Computed values

Calculations on trigonal MnO₆PbSr₂ in P3̄m1 with CHGNet 0.3.0 (machine-learned potential) (remark: not the ground state) yield an average volume per atom of 15.3 Å3/atom.
Calculations on YCu4Al8 in I4/mmm (+1.5% uniaxial strain along [110]) with DFT-PBE yield an average volume per atom of 15.6 Å3/atom.
With DFT-r2SCAN, we obtain for tetragonal AlLaSi in I4₁md an average volume per atom of 22.9 Å3/atom.
Calculations on Ni2In-type Mn2Sn in P63/mmc with DFT-PBE (remark: doubtful) yield an average volume per atom of 16.0 Å3/atom. Experiment gives it a volume of 15.48 Å³/atom (diffraction).
Calculations on tetragonal zinc tin arsenide in P4̄m2 with DFT-PBE yield an average volume per atom of 26.2 Å3/atom. Experiment gives ZnSnAs2 (I-42d) a volume of 25.04 Å³/atom (diffraction).
Calculations on orthorhombic Mo₃W₄ in Fmm2 (uniaxial strain ∥ [010]: -1%) with EAM (force field) yield an average volume per atom of 15.7 Å3/atom.
Calculations on monoclinic ordered W₀.₂₅Mo₀.₇₅ in P2/m (uniaxial strain ∥ [001]: +1.2%) with DFT-r2SCAN yield an average volume per atom of 15.8 Å3/atom.
With DFT (LDA), we obtain for rhombohedral ordered LiTa₀.₅Nb₀.₅O₃ in R3̄ an average volume per atom of 10.3 Å3/atom.
With revPBE, we obtain for MgZnO2 in P3m1 (at 10 GPa) an average volume per atom of 11.8 Å3/atom.
Calculations on PdPt2Te3 in Cmc21 (+2% biaxial strain in the (001) plane) with DFT-PBE yield an average volume per atom of 22.9 Å3/atom.
With MACE-MPA-0+D3(BJ) (machine-learned potential), we obtain for LaAgTi2O6 in P4/mmm (+1.2% biaxial strain in the (001) plane) an average volume per atom of 12.0 Å3/atom.
Calculations on cubic neodymium orthoferrite in Pm3̄m with PET-OMat-S (machine-learned potential) (remark: not the ground state) yield an average volume per atom of 12.1 Å3/atom. Experiment gives NdFeO3 (Pnma) a volume of 11.82 Å³/atom (293 K, diffraction).
With DFT-r2SCAN, we obtain for CuAu-ordered AlGaAs2 in P-4m2 (+1% uniaxial strain along [100]) an average volume per atom of 22.9 Å3/atom.
Calculations on Bi2Sb2Se3Te3 in R3m (+1% uniaxial strain along [1-100]) with SevenNet-l3i5+D3(BJ) (machine-learned potential) yield an average volume per atom of 29.7 Å3/atom.
Calculations on NbZrGe2O8 in P-4m2 (at 3 GPa) with SevenNet-l3i5 (machine-learned potential) yield an average volume per atom of 10.9 Å3/atom.
Calculations on cubic AgBr₆Na₂Sb in Fm3̄m with DFT-PBEsol yield an average volume per atom of 32.9 Å3/atom.
Calculations on orthorhombic titanium dioxide in C222₁ with SevenNet-0+D3(BJ) (machine-learned potential) yield an average volume per atom of 24.6 Å3/atom. Measurements on TiO2 (P42/mnm) find a volume of 10.41 Å³/atom (diffraction).
With DFT-PBEsol, we obtain for InS in I4/mcm an average volume per atom of 24.2 Å3/atom. Measurements on InS (Pnnm) find a volume of 23.29 Å³/atom (diffraction).
Calculations on Bi2PbHfO6 in R-3 (at 3 GPa) with DFT-PBE yield an average volume per atom of 16.2 Å3/atom.
Calculations on orthorhombic ordered Ge₀.₅Si₀.₅O₂ in Cmmm (at 4 gigapascals) with rigid-ion Morse (force field) yield an average volume per atom of 8.8 Å3/atom.
Calculations on tetragonal Al₂O₆PbSr in P4/mmm (at 1.5 gigapascals) with DFT-PBEsol yield an average volume per atom of 10.6 Å3/atom.
With optB88-vdW, we obtain for orthorhombic CoIrRuW in Pmmm an average volume per atom of 13.6 Å3/atom.
Calculations on Zn7SSe6 in Imm2 (-1.2% uniaxial strain along [100]) with PET-OMAD-S (machine-learned potential) yield an average volume per atom of 21.8 Å3/atom.
Calculations on HfSnS4 in P-3m1 with DFT (LDA) yield an average volume per atom of 21.2 Å3/atom.